Formula & Symmetry & Case & Method & Remark & Result & experimental value \\
\hline
Zn3SeTe2 & P3m1 & (11-20) surface, 8.4 Å film & PBEsol & - & valence band maximum below the vacuum level 5.3 eV & - \\
AlCl3 & C2/m, no. 12 & - & r2SCAN+D4 & - & calculated minimum direct band gap 5.940 eV & - \\
orthorhombic CaH2 & - & - & AM05 & doubtful: it includes the strain energy of another functional's geometry & formation energy from the elements -0.5 eV per atom & formation enthalpy -181 kJ/mol \\
OsSe2 & - & (001) film, about 9 Å thick & r2SCAN & - & valence band maximum below the vacuum level 4.9 eV & - \\
CuCrS2 & R3m, no. 160 & neutral vacant copper site, relative to the pure elements, supercell of 28 atoms & PBEsol & - & energy of formation 0.1 eV & - \\
Zr2Ti2VN5 (010) & Imm2, no. 44 & t_film = 6.5 Å & LDA & doubtful: it includes the strain energy of another functional's geometry & surface energy σ 1.7 J m⁻² & - \\
epsilon-TaN (10-10) & P-62m, no. 189 & t_film = 16.6 Å & PET-MAD-S 1.6 (machine-learned potential) & - & surface energy σ 2.9 J m⁻² & - \\
Mn3ZnS4 & Pm-3m, no. 221 & - & PET-OMat-S (machine-learned potential) & - & formation energy from the elements -0.5 eV per atom & - \\
VNbO4 (100) & I-4m2, no. 119 & t_film = 3.9 Å & r2SCAN & doubtful: it includes the strain energy of another functional's geometry & surface energy σ 0.7 J m⁻² & - \\
NbAl12 (001) & Im-3, no. 204 & t_film = 7.6 Å & optB88-vdW & - & DOS within ~0.2 eV of EF 0.391 states/eV per atom & - \\
wurtzite AlAs & P63mc, no. 186 & neutral vacant aluminum site, supercell of 72 atoms & r2SCAN+D3(BJ)-ATM & doubtful: the moment doesn't fit the electron count, so bands are partly filled on this k-mesh & net magnetic moment of the simulation cell (spin only) 1.5 μ_B; largest atomic spin magnetic moment 0.290 μ_B & - \\
Si2GeO6 & C222, no. 21 & - & SevenNet-l3i5+D3(BJ) (machine-learned potential) & doubtful: the cell and its end members may not have kept one structure & mixing enthalpy with respect to P6422 SiO2 and P6422 GeO2 4.492 meV per atom & - \\
ZnSnO3 & R32, no. 155 & neutral vacant tin site, supercell of 40 atoms & TPSS & - & net magnetic moment of the simulation cell (spin only) 4 μ_B; largest atomic spin magnetic moment 0.345 μ_B & - \\
Ga3Al2As3P2 & Cm, no. 8 & - & PET-OMAD-S (machine-learned potential) & - & bulk modulus B0 71 GPa & - \\
HfZrSi2 & - & (001) film, about 12 Å thick (on the ordered crystal's own axes), with Nb for the outermost Zr & PBE & - & DOS within ~0.2 eV of EF 0.508 states/eV per atom & - \\
Cd8S4Te3Se & P3m1 & - & PBE & - & calculated E_LUMO − E_HOMO 0.170 eV & - \\
In3GaAl2P6 & P-4m2 & neutral Al interstitial, 24-atom cell, from the pure elements & BLYP & doubtful: it includes the strain energy of another functional's geometry & energy of formation 3.6 eV & - \\
SiO2 & R32 & C substituting for Si, 1 in 9 & PBE & - & substitutional energy 6.1 eV & - \\
HgZn3S3Se & P3m1 & Ga substituting for Hg, 1 in 4 & PBE & - & calculated largest energy gap near the Fermi level 0.384 eV; calculated E_LUMO − E_HOMO 0.000 eV & - \\
orthorhombic GeS & - & isolated sheet, 4L & rev-vdW-DF2 & doubtful & cleavage energy 0.5 J m⁻² & - \\
GaS & P-6m2, no. 187 & isolated sheet, number of layers: 1 & r2SCAN+rVV10 & - & electron effective mass m* 0.55 m0 & - \\
L12 MnPt3 & Pm-3m & neutral Pt-on-Mn antisite, 32-atom cell, Mn-rich & PBE & - & energy of formation 2.2 eV & - \\
tungstenite (WS2) & P63/mmc, no. 194 & - & rev-vdW-DF2 & - & electron effective mass m* 0.52 m0 & - \\
HfZrN2 & P-6m2, no. 187 & neutral vacant hafnium site, supercell of 36 atoms & optB88-vdW & - & DOS within ~0.4 eV of EF 0.274 states/eV per atom & - \\
wurtzite AlN (10-10) & P63mc, no. 186 & t_film = 8.1 Å & r2SCAN+D3(BJ) & - & E_vac − E_CBM 2.7 eV & AlN (P63mc): electron affinity 1.9 eV \\
Hf2ZrNb2S10 & - & isolated sheet & LDA & - & workfunction 5.9 eV & - \\
hcp Ag & P63/mmc, no. 194 & neutral oxygen interstitial defect, relative to the pure elements, supercell of 36 atoms & MACE-MPA-0 (machine-learned potential) & - & energy of formation 0.1 eV & - \\
WTe2 & Pmn21 & sheet, 2 layers & LDA & doubtful: the result may have an error that comes from the set-up or the analysis & workfunction 4.6 eV & WTe2 (Pmn21): work function 4.9 eV ((001) face, laser ARPES) \\
TaCo2Cu & P3m1 & (11-20) surface, 5.3 Å film & PBEsol & - & calculated energy band gap 0.0 eV & - \\
alpha-LiMgP & - & silicon incorporated on the phosphorus sublattice, 1-in-16 replacement & PET-OMat-S (machine-learned potential) & - & substitutional energy 2.7 eV & - \\
Ti2Pt2SiGe & P-4m2, no. 115 & iridium incorporated on the platinum sublattice, 1-in-8 replacement & r2SCAN & doubtful: the moment doesn't fit the electron count, so bands are partly filled on this k-mesh & calculated largest energy gap near the Fermi level 0.967 eV; calculated E_LUMO − E_HOMO 0.000 eV & - \\
RuNiGeSi & Pm, no. 6 & - & SevenNet-l3i5 (machine-learned potential) & - & Hill-averaged shear modulus GH 60.07 GPa; Hill Young's modulus EH 162.1 GPa & - \\